{"compound": "hexagonal barium manganite", "space_group": "P6₃mc", "system": "neutral manganese-on-barium antisite (MnBa), 30-atom simulation cell", "method": "GGA-PBEsol", "remark": "doubtful", "maximum spin magnetic moment on a single atom [Bohr magnetons]": 4.256}
{"compound": "tetragonal FeCo₂Ni", "space_group": "P4/mmm", "method": "GGA-PBEsol", "maximum spin magnetic moment on a single atom [Bohr magnetons]": 2.630, "G_VRH [GPa]": 103.8, "Hill-averaged Young's modulus [GPa]": 269.7, "C11 [GPa]": 299.8, "C12 [GPa]": 193.3, "C13 [GPa]": 185.7}
{"compound": "NiGa2S4", "space_group": "P-3m1", "system": "sheet, 2 layers", "method": "PBE+D2", "remark": "not the ground state", "maximum spin magnetic moment on a single atom [Bohr magnetons]": 0.244}
{"compound": "hexagonal CsHgSb", "space_group": "P6₃/mmc", "system": "tellurium at the antimony position (TeSb), 1 in every 8 substituted", "method": "PBE0", "maximum spin magnetic moment on a single atom [Bohr magnetons]": 0.196}
{"compound": "CrReO4", "space_group": "P-43m", "method": "AM05", "maximum spin magnetic moment on a single atom [Bohr magnetons]": 3.668, "experiment": "CrReO4 (C2/m): ordered moment 1.91 μB (for Cr, 2 K, neutron powder diffraction)"}
{"compound": "rhombohedral Na₂MnTa₃O₈", "space_group": "R3m", "method": "r²SCAN", "maximum spin magnetic moment on a single atom [Bohr magnetons]": 4.302}
{"compound": "MnSe", "space_group": "P-3m1", "method": "LAK", "maximum spin magnetic moment on a single atom [Bohr magnetons]": 4.235}
{"compound": "monoclinic CsCrP₂Te₇", "space_group": "C2", "method": "SCAN", "maximum spin magnetic moment on a single atom [Bohr magnetons]": 3.086}
{"compound": "KCl", "space_group": "Immm", "system": "S substituting for Cl, under -1% of biaxial strain in the (110) plane, 1 in 16", "method": "GGA-PBEsol", "remark": "doubtful", "maximum spin magnetic moment on a single atom [Bohr magnetons]": 0.750}
{"compound": "T′-phase neodymium cuprate", "system": "(100) slab, d_slab = 3.9 Å", "method": "GGA-PBE", "remark": "doubtful: differences from other cells or methods may come from unequal k-meshes, smearings or other settings", "maximum spin magnetic moment on a single atom [Bohr magnetons]": 2.681}
{"compound": "wolframite-type manganese molybdate", "space_group": "P2/c", "method": "LDA+U", "remark": "not the ground state", "maximum spin magnetic moment on a single atom [Bohr magnetons]": 4.463}
{"compound": "rhombohedral Mn₂ZrSnO₆", "space_group": "R3", "method": "MS2", "remark": "not the ground state", "maximum spin magnetic moment on a single atom [Bohr magnetons]": 4.397}
{"compound": "VSn4S10", "space_group": "C2/m", "method": "r²SCAN", "maximum spin magnetic moment on a single atom [Bohr magnetons]": 1.042}
{"compound": "rhombohedral ordered MnS₀.₅Se₀.₅", "space_group": "R-3m", "method": "GGA-PBEsol", "maximum spin magnetic moment on a single atom [Bohr magnetons]": 3.906}
{"compound": "L10 NiFe", "space_group": "P4/mmm", "system": "(110) slab, d_slab = 10.7 Å", "method": "GGA-PBE", "maximum spin magnetic moment on a single atom [Bohr magnetons]": 2.977}
{"compound": "TiIn3O6", "space_group": "R3", "method": "GGA-PBE", "maximum spin magnetic moment on a single atom [Bohr magnetons]": 0.246, "enthalpy of mixing ΔH_mix from the R-3c end members In₂O₃ and Ti₂O₃ [meV atom⁻¹]": 39.64}
{"compound": "tetragonal WCrO₄", "space_group": "P-42₁m", "method": "GGA-PBEsol", "maximum spin magnetic moment on a single atom [Bohr magnetons]": 1.592}
{"compound": "ilmenite-type cobalt metatitanate", "system": "(0001) slab, d_slab = 14.0 Å", "method": "r²SCAN", "maximum spin magnetic moment on a single atom [Bohr magnetons]": 2.530}
{"compound": "NiPS3", "space_group": "C2/m", "system": "sheet, 2 layers", "method": "r²SCAN", "remark": "not the ground state", "maximum spin magnetic moment on a single atom [Bohr magnetons]": 1.408}
{"compound": "tetragonal zinc chromite", "space_group": "I4₁/amd", "method": "GGA-PBE", "maximum spin magnetic moment on a single atom [Bohr magnetons]": 2.744}
{"compound": "rhombohedral NiSnBr₆", "space_group": "R3", "system": "sheet, N = 2 layers", "method": "GGA-PBEsol", "maximum spin magnetic moment on a single atom [Bohr magnetons]": 1.338}
{"compound": "In4Sb3As", "space_group": "P-43m", "system": "neutral In vacancy, 32-atom cell", "method": "LDA", "maximum spin magnetic moment on a single atom [Bohr magnetons]": 0.119}
{"compound": "HfVO₄", "system": "(110) film, film thickness ca. 7 Å, Miller indices {100} in the underlying tetragonal lattice, Se substitution at the outermost O positions", "method": "HSE", "maximum spin magnetic moment on a single atom [Bohr magnetons]": 1.552}
{"compound": "chromium silicon telluride", "system": "sheet", "method": "revPBE", "maximum spin magnetic moment on a single atom [Bohr magnetons]": 2.885}
{"compound": "trigonal cadmium telluride", "space_group": "P3m1", "system": "neutral cadmium vacancy (VCd), 36-atom simulation cell", "method": "revPBE+D3(BJ)", "maximum spin magnetic moment on a single atom [Bohr magnetons]": 0.000}
{"compound": "BiFeO3", "space_group": "R3c", "system": "(11-20) surface, 8.2 Å film", "method": "GGA-PBEsol", "remark": "not the ground state; doubtful: differences from other cells or methods may come from unequal k-meshes, smearings or other settings", "maximum spin magnetic moment on a single atom [Bohr magnetons]": 2.704}
{"compound": "Fe2GeO4", "space_group": "Fd-3m", "method": "GGA-PBEsol", "maximum spin magnetic moment on a single atom [Bohr magnetons]": 3.560, "experiment": "ordered moment 3 μB (for Fe, give or take 0.1, in a non-coplanar order with six propagation vectors, by neutron diffraction, on a single crystal)"}
{"compound": "PbMnI4", "space_group": "R-3m", "method": "PBE+D3(BJ)", "maximum spin magnetic moment on a single atom [Bohr magnetons]": 4.472}
{"compound": "MgMnGe", "system": "(001) film, approx. thickness 13 Å, Cd instead of the outermost Mg", "method": "r²SCAN", "maximum spin magnetic moment on a single atom [Bohr magnetons]": 2.772}
{"compound": "gamma-nickel(II) orthosilicate", "method": "LDA", "maximum spin magnetic moment on a single atom [Bohr magnetons]": 1.535, "experiment": "Ni2SiO4 (Pnma): ordered moment 2.08 μB (for Ni, the larger of two sites' moments, at 2 K, by neutron diffraction, on a powder)"}
{"compound": "trigonal manganese trichloride", "space_group": "P3₂12", "system": "sheet, N = 2 layers", "method": "GGA-PBE", "remark": "not the ground state", "maximum spin magnetic moment on a single atom [Bohr magnetons]": 3.613}
{"compound": "Ti3VO8", "space_group": "Cmmm", "method": "r²SCAN", "maximum spin magnetic moment on a single atom [Bohr magnetons]": 0.765}